PW91 run on Mg4SeTe3 (space group P3m1), -1.5% biaxial strain in the (0001) plane finished: strain energy per atom = 2.827 meV/atom, avg. in-plane stress (+ = tension) = -0.994 GPa
DFT (LDA) run on HfSeTe, nanosheet finished: E_vac − E_F = 5.03 eV
DFT-PBEsol run on NiAs-type chromium(II) telluride (space group P6_3/mmc), (0001)-plane biaxial strain: -3% finished: mean atomic volume = 20.1 A^3/atom; vs measured: unstrained CrTe (P63/mmc): volume = 21.31 Å³/atom (diffraction)
DFT-PBEsol run on Ge (germanium) (space group P6_3/mmc) finished: crystal density = 6.530 g cm⁻³, mean nearest-neighbour distance = 2.938 angstrom, a = 2.938 angstrom, unit cell dimension c = 9.880 angstrom, mean bond length between the Ge site and its 12 nearest neighbours = 2.967 angstrom; vs measured: Ge (diamond, Fd-3m): density = 5.32 g/cm³ (298 K)
WC run on Bi2RuFeO6 (space group R3) finished: net magnetization = 0.39 μ_B/atom
DFT-PBE run on Ga3AlO6 (space group R3), +3% biaxial strain in the (0001) plane, other dimensions held finished: m_h* (harmonic average over directions) = 1.732 m_0, strain energy per atom = 26.26 meV/atom, avg. in-plane stress (+ = tension) = 13.87 GPa
DFT-r2SCAN run on Zn3InAlO6 (space group R3m), under uniaxial strain of +2% in the [0001] direction, other dimensions fixed finished: strain energy per atom = 3.896 meV/atom, σ_uniaxial (tensile > 0) = 5.443 GPa
B3PW91 run on Pb2SbI (space group P3m1) finished: calculated E_g^dir = 1.132 eV